Computed values

With HSEsol, we obtain for Al2InGa5As7Sb (Pm) (uniaxially strained by +1% along [001]) (remark: doubtful: the result may owe much to the strain of another method's geometry) a theoretical minimum direct band gap of 0.217 eV.
Calculations on Ga2PAs (Cm) ((010) biaxial strain, ε = +3%) with HSE06 yield a theoretical minimum direct band gap of 1.394 eV. Measurements on GaP0.5As0.5 (alloy, F-43m) find a smallest direct gap of 2.04 eV (polycrystal, 1e+17 carriers per cm³, 300 K, electroreflectance).
With HSE06, we obtain for beta-tin(II) sulfide (Cmcm) ((001) plane strained biaxially by +3%, remaining dimensions unchanged) a theoretical minimum direct band gap of 1.336 eV, a total energy per atom referenced to zero strain of 7.996 meV atom⁻¹ and a ⟨σ_∥⟩ (tension positive) of 1.582 GPa. Measurements on unstrained SnS (orthorhombic, Pnma) find a smallest direct gap of 1.3 eV.
Calculations on InGaP2 (P3m1) ((0001) biaxial strain, ε = -1.5%) with HSE06 yield a theoretical minimum direct band gap of 1.499 eV and a hole effective mass m_h* harmonically averaged over directions of 0.300 mₑ. When unstrained InGaP2 (alloy, F-43m) is measured, the band gap is 1.9 eV (295 K).
With optB86b-vdW, we obtain for scandium oxide bromide (ScOBr) (C2/m) (with the lattice vectors of ScOI) a theoretical minimum direct band gap of 3.136 eV.
With HSE06, we obtain for SrAu2SiS4 (I222) a theoretical minimum direct band gap of 2.786 eV.
With GW (G0W0 from r²SCAN), we obtain for CaK2I4 (C2/m) (with the lattice vectors of CaTl2I4) a theoretical minimum direct band gap of 6.252 eV.
With r2SCAN, we obtain for BaAl2Ga2O7 (P63/m) (under an applied pressure of 4.5 GPa) a theoretical minimum direct band gap of 4.939 eV.
Calculations on Ba5BiSbO2 (Cm) with HSE06 yield a theoretical minimum direct band gap of 1.574 eV.
With LDA, we obtain for Pb4Sb6S13 (P1) (at 1.5 GPa) a theoretical minimum direct band gap of 0.852 eV.
Calculations on MgZn3Se3Te (Imm2) with AK13 yield a theoretical minimum direct band gap of 2.312 eV.
Calculations on GeS2 (P41212) with PBEsol0 yield a theoretical minimum direct band gap of 4.111 eV.
Calculations on BeHgGeSe4 (I-4) with revM11 yield a theoretical minimum direct band gap of 5.952 eV.
With HSE12s, we obtain for Cu2ZnTiS4 (I-4) a theoretical minimum direct band gap of 2.474 eV, a shear modulus (VRH average) of 24.08 GPa, an isotropic Young's modulus in the Voigt–Reuss–Hill (VRH) scheme of 65.04 GPa, an elastic stiffness constant C11 of 93.80 GPa, an elastic stiffness constant C12 of 59.77 GPa and an elastic stiffness constant C13 of 62.77 GPa.
Calculations on lead(II) tungstate (PbWO4) (I41/amd) with DD-r²SCANH yield a theoretical minimum direct band gap of 5.813 eV. In experiments on PbWO4 (scheelite, I41/a), the band gap is 3.9 eV.
With HSE06, we obtain for MgWS4 (P2/c) a theoretical minimum direct band gap of 0.446 eV.
With HSE06, we obtain for orthorhombic zinc germanium dinitride (uniaxially strained by +2.25% along [100]) a theoretical minimum direct band gap of 3.176 eV. When unstrained ZnGeN2 (Pna21) is measured, the band gap is 3.4 eV (direct).
Calculations on Mg6Zn3HgS2Te8 (Cm) ((100) biaxial strain, ε = -1%) with HSE06 yield a theoretical minimum direct band gap of 1.337 eV, a total energy per atom referenced to zero strain of 1.458 meV atom⁻¹ and a ⟨σ_∥⟩ (tension positive) of -0.783 GPa.
With HSE06+D3(BJ), we obtain for Hf3PtSe8 (P-3m1) ((0001) biaxial strain, ε = -1.5%) a theoretical minimum direct band gap of 1.799 eV.
With HSE06, we obtain for C12H12Cl12 (P-1) a theoretical minimum direct band gap of 5.973 eV and a hole effective mass m_h* harmonically averaged over directions of 3.097 mₑ.
Calculations on Ga5AsSb4 (I-4) ((110) biaxial strain, ε = +0.75%) with HSE06 yield a theoretical minimum direct band gap of 0.664 eV, a total energy per atom referenced to zero strain of 0.907 meV atom⁻¹ and a ⟨σ_∥⟩ (tension positive) of 0.804 GPa. As measured, unstrained GaAs0.2Sb0.8 (alloy, F-43m) has a band gap of 0.68 eV (polycrystal, 300 K, optical).
With mTASK, we obtain for Ca2HfO4 (I4/mmm) (under an applied pressure of 15 GPa) a theoretical minimum direct band gap of 5.307 eV.
With r2SCAN, we obtain for In3Al3P2As4 (P3m1) ((0001) biaxial strain, ε = -0.75%) a theoretical minimum direct band gap of 1.060 eV.
Calculations on Y4GaScN6 (C2/m) with PBEsol yield a theoretical minimum direct band gap of 1.133 eV.